{"compound": "Ag2Si2U", "space_group": "I4/mmm", "method": "GGA-PBEsol", "magnetic moment [μB/atom]": 0.0}
{"compound": "SnPtS3Te", "space_group": "P3m1", "system": "-0.8% uniaxial strain along [11-20]", "method": "rev-vdW-DF2", "cell volume per atom [A^3/atom]": 23}
{"compound": "HfNb2TiO8", "space_group": "P2/m", "method": "r2SCAN meta-GGA", "magnetic moment [μB/atom]": 0.2}
{"compound": "Ga2In4SSe5", "space_group": "P3m1", "system": "under uniaxial strain of +1.2% in the [1-100] direction", "method": "r²SCAN+D3(BJ)", "average electron effective mass [m_0]": 0.13}
{"compound": "NiO2 (nickel dioxide)", "space_group": "Fm-3m", "method": "r²SCAN+rVV10", "ρ [g/cm3]": 5.992, "mean nearest-neighbour distance [Å]": 2.013, "lattice constant a [Å]": 4.650, "d_min(Ni–any atom) [Å]": 2.013}
{"compound": "CO2", "space_group": "Pa-3", "system": "at 1.5 GPa", "method": "GW (G0W0 from PBE)", "theoretical smallest direct gap [eV]": 10.62}
{"compound": "ReS6V2", "space_group": "Cm", "method": "DFT-LDA", "mean density of states in a window of roughly ±0.2 eV centred on EF [states/eV per atom]": 0.428}
{"compound": "MoNbS6W", "space_group": "P3m1", "system": "under uniaxial strain of -3% in the [11-20] direction", "method": "HSE06+D3(BJ)", "cell volume per atom [A^3/atom]": 17}
{"compound": "rock-salt chromium monocarbide", "method": "MACE-MPA-0 (machine-learned potential)", "cell volume per atom [A^3/atom]": 8}
{"compound": "Al5S4Si", "space_group": "I4/m", "system": "under 8 GPa pressure", "method": "r2SCAN meta-GGA", "mean density of states in a window of roughly ±0.2 eV centred on EF [states/eV per atom]": 0.241}
{"compound": "Sc2S3 (scandium(III) sulfide)", "space_group": "Fddd", "system": "(001) plane strained biaxially by +1.2%", "method": "HSE06 hybrid DFT", "remark": "doubtful", "average electron effective mass [m_0]": 0.47}
{"compound": "Ca6Ga2O", "space_group": "Fm-3m", "method": "HSE06 hybrid DFT", "theoretical band gap [eV]": 0.0}
{"compound": "Na2UF8", "space_group": "I4/mmm", "method": "r2SCAN meta-GGA", "directional harmonic mean hole mass ⟨1/mh*⟩⁻¹ [m_0]": 3.875}
{"compound": "Mn2O3 (manganese sesquioxide)", "space_group": "R-3", "method": "SevenNet-l3i5 (machine-learned potential)", "cell volume per atom [A^3/atom]": 10, "observed": "volume 9.87 Å³/atom (diffraction)"}
{"compound": "CS2 (carbon disulfide)", "space_group": "Cmce", "system": "under 1 GPa pressure", "method": "HSE12s", "theoretical smallest direct gap [eV]": 3.822}
{"compound": "Cd3FeLu4", "space_group": "P4/mmm", "method": "PET-OMat-S (machine-learned potential)", "remark": "doubtful: it relaxed to a cell whose proportions differ from the given one's by over 8%", "cell volume per atom [A^3/atom]": 23}
{"compound": "Mg4S7SeZn4", "space_group": "P3m1", "method": "MACE-MPA-0 (machine-learned potential)", "remark": "without LO-TO splitting", "ω_max(Γ) [cm⁻¹]": 377}
{"compound": "C18H10Te4", "space_group": "P-1", "system": "at 1.5 GPa", "method": "rVV10", "wavenumber of the lowest-lying optical phonon at the Brillouin zone centre (negative if imaginary) [cm⁻¹]": 34.14}
{"compound": "Cu2ZnSnS4 (CZTS)", "space_group": "Ama2", "method": "TPSS", "remark": "doubtful: it includes the strain energy of another functional's geometry", "heat of formation [eV atom⁻¹]": -0.3, "observed": "Cu2ZnSnS4 (I-4): formation enthalpy -468 kJ/mol (at 298 K, by reaction calorimetry from simple sulphides)"}
{"compound": "BiSbSe2Te", "space_group": "P3m1", "system": "on the lattice of InSbSe2Te", "method": "r²SCAN+D3(BJ)", "mean nearest-neighbour distance [Å]": 2.899, "average distance from the Bi site to its 6 nearest neighbors [Å]": 2.919}
{"compound": "Al3Cu4", "space_group": "I4/mmm", "system": "uniaxial strain ∥ [001]: +1%, transverse dimensions constant", "method": "GGA-PBEsol", "mean density of states in a window of roughly ±0.2 eV centred on EF [states/eV per atom]": 0.195, "total energy per atom referenced to zero strain [meV atom⁻¹]": 0.563}
{"compound": "Al3GaIn4Zr8", "space_group": "I4/mmm", "method": "PET-OMat-S (machine-learned potential)", "cell volume per atom [A^3/atom]": 21}
{"compound": "BeS3TeZn3", "space_group": "Ima2", "method": "HSE06 hybrid DFT", "optical transition energy (median) [eV]": 6.816}
{"compound": "Co2B", "space_group": "Fddd", "method": "GGA-PBEsol", "heat of formation [eV atom⁻¹]": -0.3}